Computed values

anatase titanium(IV) oxide (space group I4_1/amd, tetragonal) by LDA+U => hole mass (harmonic mean over directions) 1.452 m_e; vs experiment: hole mass 0.8 m_e (anatase, 298 K)
Cu6MoNb (space group P-6m2, hexagonal), at p = 2 GPa by DFT (PBEsol) => calculated band gap 0.00 eV
diindium trioxide (space group C2/m, monoclinic) by DFT (PBEsol) => volume 13.2 Å³/atom; vs experiment: In2O3 (R-3c): volume 12.61 Å³/atom (diffraction)
rocksalt scandium(III) nitride (space group Fm-3m, cubic), uniaxial ε_[001] = +1.5%, ε⊥ = 0 by PET-MAD-S 1.6 (machine-learned potential) => energy relative to the unstrained cell 2.951 meV/atom, uniaxial stress, positive in tension 5.599 GPa
N3NbTiZr (space group P3m1, trigonal) by MACE-MPA-0 (machine-learned potential) => volume 10.9 Å³/atom
Hf5S6Se4 (space group Cm), -1% biaxial strain in the (001) plane by rev-vdW-DF2 => calculated smallest direct gap 0.707 eV
Ba2ZrTiO6 (space group Amm2), +1% uniaxial strain along [100], other dimensions held by PET-MAD-S 1.6 (machine-learned potential) => energy relative to the unstrained cell 1.186 meV/atom, uniaxial stress, positive in tension 2.697 GPa
BiLa2MgO6 (space group R-3, rhombohedral) by PW91 => calculated band gap 0.00 eV
Ni8Ge3Si5 (space group Cm), -0.8% uniaxial strain along [010] by DFT (PBEsol) => volume 12.3 Å³/atom
CSi7 (space group Amm2, orthorhombic) by vdW-DF-C09 => density of states within about 0.2 eV of the Fermi level 0.085 states/eV per atom
HfO7TiY2 (space group Cm, monoclinic) by DFT (PBEsol) => calculated band gap 4.25 eV
AlC3Nb4 MAX phase, -2.25% biaxial strain parallel to (11-20) by r2SCAN meta-GGA => density of states within about 0.4 eV of the Fermi level 0.284 states/eV per atom, energy relative to the unstrained cell 19.69 meV/atom, mean in-plane stress, positive in tension -10.91 GPa
WZ indium monophosphide, at p = 3 GPa by DFT (PBE) => volume 25.2 Å³/atom; vs experiment: InP (F-43m) at ambient pressure: volume 25.27 Å³/atom (diffraction)
MgZnO2 (space group R-3m) by WC => calculated band gap 2.59 eV; vs experiment: MgZnO2 (alloy, P63mc): band gap 4.5 eV (film)
NbW2MoS8 (space group Pmm2), +3% biaxial strain in the (010) plane by r2SCAN+D3(BJ) => volume 19.1 Å³/atom
Ag3Cd2Zr3 (space group Pmm2, orthorhombic) by DFT (PBEsol) => density 8.768 g/cm³, mean distance to the nearest neighbour 2.901 Å, lattice constant a 4.986 Å, lattice constant b 5.867 Å, lattice constant c 5.323 Å, mean distance from the Cd site to its 12 nearest neighbours 3.017 Å
AuIn2 (space group Fm-3m, cubic) by DFT (PBEsol) => density of states within about 0.2 eV of the Fermi level 0.346 states/eV per atom, mean Fermi velocity 11.42 10⁵ m/s, shear modulus (Hill average) 22.49 GPa, Young's modulus (Hill average) 61.17 GPa, elastic constant C11 97.22 GPa, elastic constant C12 60.48 GPa
HfN2Zr (space group P4/mmm, tetragonal) by DFT-LDA => elastic Debye temperature 587.5 K
N3Nb2Ta (space group P-6m2, hexagonal), -1.5% biaxial strain parallel to (0001) by r2SCAN meta-GGA => volume 10.6 Å³/atom
lutetium(III) fluoride (space group P-3m1, trigonal) by SevenNet-0 (machine-learned potential) => lowest optical phonon at the zone centre (negative if imaginary) 138.0 cm⁻¹
Al2Cr2Li2O7 (space group P-31c, trigonal) by PBE+U => lattice constant a 4.958 Å, lattice constant c 16.55 Å
bismuth(III) chloride (space group P-31m, trigonal) by HSE06@PBE => calculated band gap 3.90 eV
YbReMnSb2 (space group P3m1), -1.5% uniaxial strain along [0001] by DFT (PBE) => volume 23.1 Å³/atom
NiPdSi2 (space group Pmn2_1, orthorhombic), +5.4% shear, axes [001] and [100] by DFT (PBE) => mean distance to the nearest neighbour 2.343 Å, shortest distance from Ni to its first shell of neighbours 2.329 Å, longest distance from Ni to its first shell of neighbours 2.907 Å